Benchmark for C18H12N4O4 (P-1)

Volume: measured: 10.31 Å³/atom (298 K, diffraction) | calculated: r²SCAN+rVV10 9.4 Å³/atom